Computed values

compound & space group & system & method & remark & result & measured \\
\hline
Rb2ZrCl6 & R-3 & - & r2SCAN+D3(BJ) & - & lowest Γ-point phonon frequency excluding acoustic modes (imaginary reported as negative) 23.96 cm-1 & - \\
tetragonal Ba3Ti2O6 & I4/mmm & - & PBEsol & - & lowest Γ-point phonon frequency excluding acoustic modes (imaginary reported as negative) 68.45 cm-1 & - \\
rhombohedral Sr2AlTaO6 (strontium aluminum tantalate) & R-3 & on the lattice of Ca2AlTaO6 & PBEsol & - & lowest Γ-point phonon frequency excluding acoustic modes (imaginary reported as negative) 32.82 cm-1; direction-averaged optical dielectric constant 4.405; directionally averaged long-wavelength refractive index 2.099; birefringence n_∥ − n_⊥ relative to the optic axis -0.009 & - \\
rhombohedral RhMn & R-3m & - & PET-OMat-S (machine-learned potential) & not the ground state & lowest Γ-point phonon frequency excluding acoustic modes (imaginary reported as negative) -82.96 cm-1 & - \\
cubic Cs2NaCdF6 & Fm-3m & at 4 GPa & r2SCAN & - & lowest Γ-point phonon frequency excluding acoustic modes (imaginary reported as negative) 79.75 cm-1 & - \\
monoclinic GePbCSn & Cc & at 5 GPa & PET-OMAD-S (machine-learned potential) & - & lowest Γ-point phonon frequency excluding acoustic modes (imaginary reported as negative) 43.86 cm-1 & - \\
orthorhombic NbMo2C & Cmcm & on the lattice of NbV2C & PET-MAD-S 1.6 (machine-learned potential) & - & lowest Γ-point phonon frequency excluding acoustic modes (imaginary reported as negative) 149.1 cm-1 & - \\
cubic Ta3Ag & Pm-3n & - & SevenNet-l3i5 (machine-learned potential) & - & lowest Γ-point phonon frequency excluding acoustic modes (imaginary reported as negative) 24.01 cm-1 & - \\
cubic NiAuIn & F-43m & - & HSE06 & - & lowest Γ-point phonon frequency excluding acoustic modes (imaginary reported as negative) 112.9 cm-1 & - \\
monoclinic LaAlSeS & Pm & +0.8% biaxial strain in the (001) plane & PBEsol & - & lowest Γ-point phonon frequency excluding acoustic modes (imaginary reported as negative) 113.3 cm-1 & - \\
tetragonal Sr2Ir2AlSi & P4mm & -3% biaxial strain in the (001) plane & HSE06 & - & lowest Γ-point phonon frequency excluding acoustic modes (imaginary reported as negative) 96.17 cm-1 & - \\
monoclinic AgSbS & C2/m & at 1.5 GPa & PET-MAD-S 1.6+D3(BJ) (machine-learned potential) & - & lowest Γ-point phonon frequency excluding acoustic modes (imaginary reported as negative) 35.89 cm-1 & - \\
2H-VS2 & P63/mmc & - & rVV10 & - & lowest Γ-point phonon frequency excluding acoustic modes (imaginary reported as negative) 28.93 cm-1 & - \\
Ta2Ru & P4/mmm & - & r2SCAN & - & lowest Γ-point phonon frequency excluding acoustic modes (imaginary reported as negative) 79.49 cm-1 & - \\
alpha-strontium metasilicate & C2/c & +2.4% biaxial strain in the (001) plane & PBEsol & - & lowest Γ-point phonon frequency excluding acoustic modes (imaginary reported as negative) 80.37 cm-1; direction-averaged optical dielectric constant 2.782; directionally averaged long-wavelength refractive index 1.668 & unstrained SrSiO3 (C2/c): refractive index 1.634 (at 656 nm, greatest principal value, immersion method) \\
KIn3As2Te2 & P-4m2 & - & PET-OMat-S (machine-learned potential) & - & lowest Γ-point phonon frequency excluding acoustic modes (imaginary reported as negative) 17.66 cm-1 & - \\
tetragonal Ni2AgGa & I4/mmm & - & PBEsol & - & lowest Γ-point phonon frequency excluding acoustic modes (imaginary reported as negative) 144.6 cm-1 & - \\
tetragonal Sc2TiZnN & P4/mmm & - & PBEsol & - & lowest Γ-point phonon frequency excluding acoustic modes (imaginary reported as negative) 131.5 cm-1 & - \\
orthorhombic HfCoZn & Cmcm & - & HSE06 & - & lowest Γ-point phonon frequency excluding acoustic modes (imaginary reported as negative) 117.5 cm-1 & - \\
SrAg5 & F-43m & on the lattice of CaAg5 & PET-OMat-S (machine-learned potential) & - & lowest Γ-point phonon frequency excluding acoustic modes (imaginary reported as negative) 54.81 cm-1 & - \\
Cu2TiS3 & C2/m & - & PET-OMAD-S (machine-learned potential) & - & lowest Γ-point phonon frequency excluding acoustic modes (imaginary reported as negative) 51.27 cm-1 & - \\
orthorhombic TaMoPt4 & Pmmm & - & PBEsol & - & lowest Γ-point phonon frequency excluding acoustic modes (imaginary reported as negative) 78.70 cm-1 & - \\
orthorhombic IrCu3Al2 & Cmmm & - & r2SCAN & - & lowest Γ-point phonon frequency excluding acoustic modes (imaginary reported as negative) 125.2 cm-1 & - \\
Sr2ZnCdO2S2 & Cm & - & PBEsol & - & lowest Γ-point phonon frequency excluding acoustic modes (imaginary reported as negative) 54.88 cm-1; direction-averaged optical dielectric constant 4.804; directionally averaged long-wavelength refractive index 2.192 & - \\
MgCd2Sn2Te5 & I-4m2 & - & r2SCAN & - & lowest Γ-point phonon frequency excluding acoustic modes (imaginary reported as negative) -35.75 cm-1 & - \\
orthorhombic Nb3B4 & Immm & -2.4% biaxial strain in the (100) plane, other dimensions held & MACE-MPA-0 (machine-learned potential) & - & lowest Γ-point phonon frequency excluding acoustic modes (imaginary reported as negative) 204.2 cm-1 & - \\
cubic LaOF (lanthanum oxide fluoride) & F-43m & - & r2SCAN & - & lowest Γ-point phonon frequency excluding acoustic modes (imaginary reported as negative) 230.5 cm-1; average κ_L at room temperature 10.26 W/m·K; average lattice thermal conductivity of the isotopically pure crystal at room temperature 10.26 W/m·K & - \\
tetragonal BaCo2Sn2 & I4/mmm & on the lattice of BaIr2Sn2 & PBEsol & - & lowest Γ-point phonon frequency excluding acoustic modes (imaginary reported as negative) 58.10 cm-1 & - \\
α-NaFeO2-type SrHfN2 & - & - & r2SCAN & - & lowest Γ-point phonon frequency excluding acoustic modes (imaginary reported as negative) 86.20 cm-1; average κ_L at room temperature 7.657 W/m·K; lattice thermal conductivity κ_⊥ (normal to c) at room temperature 8.441 W/m·K; c-axis lattice thermal conductivity at room temperature 6.090 W/m·K; average lattice thermal conductivity of the isotopically pure crystal at room temperature 7.698 W/m·K & - \\
hexagonal SiO2 (silicon(IV) oxide) & P6322 & +2.4% uniaxial strain along [0001], other dimensions held & PET-OMAD-S (machine-learned potential) & - & lowest Γ-point phonon frequency excluding acoustic modes (imaginary reported as negative) 43.93 cm-1 & - \\
cubic MgLaZnIn & F-43m & - & PBEsol & - & lowest Γ-point phonon frequency excluding acoustic modes (imaginary reported as negative) 97.01 cm-1 & - \\
monoclinic Ta10MoW & C2/m & +1.5% biaxial strain in the (001) plane & PBEsol & - & lowest Γ-point phonon frequency excluding acoustic modes (imaginary reported as negative) 65.63 cm-1 & - \\